Band gap: calculated and measured

BaSF (C2/m)
- calculated, HSE06: 3.65 eV
- calculated, LDA: 2.29 eV
- calculated, PBEsol: 2.37 eV
- expt.: 2.7 eV (optical reflectance)

RhSn2 (I4/mcm)
- calculated, PBE: 0.00 eV
- calculated, r2SCAN: 0.00 eV
- calculated, PBEsol: 0.00 eV
- expt.: 0 eV (C16, a metal, no gap)

Fe2GeS4 (Pnma)
- calculated, r2SCAN: 0.33 eV
- calculated, HSE06: 2.09 eV
- expt.: 1.36 eV (direct)

C18H12 (C2/c)
- calculated, GW (G₀W₀@r2SCAN): 4.15 eV
- calculated, SCC-DFTB+LJ (tight binding): 2.93 eV
- calculated, HSE06: 3.10 eV
- expt.: 3.3 eV (optical gap, 20 K, transmission EELS)

L12 LuAl3
- calculated, LDA: 0.00 eV
- calculated, PBE: 0.00 eV
- calculated, r2SCAN: 0.00 eV
- expt.: 0 eV (a metal, no gap)

Cu2V2O7 (C2/c)
- calculated, r2SCAN: 0.96 eV
- calculated, HSE06: 2.77 eV
- calculated, r2SCAN+U: 1.61 eV
- expt.: 2.22 eV (powder, diffuse reflectance)

kagome KV3Sb5
- calculated, r2SCAN: 0.00 eV
- calculated, r2SCAN+rVV10: 0.00 eV
- expt.: 0 eV (a metal, no gap)

BaAg2GeSe4 (I222)
- calculated, PBE: 0.00 eV
- calculated, r2SCAN: 0.50 eV
- calculated, HSE06: 0.92 eV
- expt.: 1.57 eV (orthorhombic)

rock-salt NaBr
- calculated, r2SCAN: 5.02 eV
- calculated, LDA: 3.87 eV
- calculated, GW (G₀W₀@LDA): 6.55 eV
- expt.: 7.7 eV (single crystal)
- expt.: 7.5 eV (NaCl structure)
- expt.: 7.1 eV
- expt.: 6.7 eV (optical gap, lowest absorption peak)

CuTe2Br (P21/c)
- calculated, LDA: 0.62 eV
- calculated, PBE: 0.73 eV
- calculated, PBE+D3(BJ): 0.65 eV
- expt.: 1.2 eV (optical gap, single crystal, 298 K, spectral reflectance)

Cu2Sb-type MnAlGe (P4/nmm)
- calculated, PBE: 0.00 eV
- calculated, LDA: 0.00 eV
- calculated, r2SCAN: 0.00 eV
- expt.: 0 eV (metallic, no gap)

fluorite-type TiH2
- calculated, SCAN: 0.00 eV
- calculated, r2SCAN: 0.00 eV
- calculated, HSE06: 0.00 eV
- expt.: 0 eV (metallic, no gap)

Er2CdS4 spinel
- calculated, r2SCAN+U, with Er³⁺ and U = 5 eV, on the r2SCAN structure: 1.44 eV
- expt.: 1.8 eV (optical gap, spinel, approximate, optical absorption)

NbCo2 (Fd-3m)
- calculated, r2SCAN: 0.00 eV
- calculated, LDA: 0.00 eV
- calculated, HSE06: 0.00 eV
- expt.: 0 eV (MgCu2 type, a metal, no gap)

NbAs2 (C2/m)
- calculated, PBE: 0.00 eV
- calculated, mBJ: 0.00 eV
- calculated, r2SCAN: 0.00 eV
- expt.: 0 eV (a metal, no gap)

BaTi2O5 (C2)
- calculated, HSE06: 3.68 eV
- calculated, GW (G₀W₀@r2SCAN): 4.07 eV
- calculated, PBE0: 4.32 eV
- expt.: 3.4 eV (single crystal, optical absorption edge)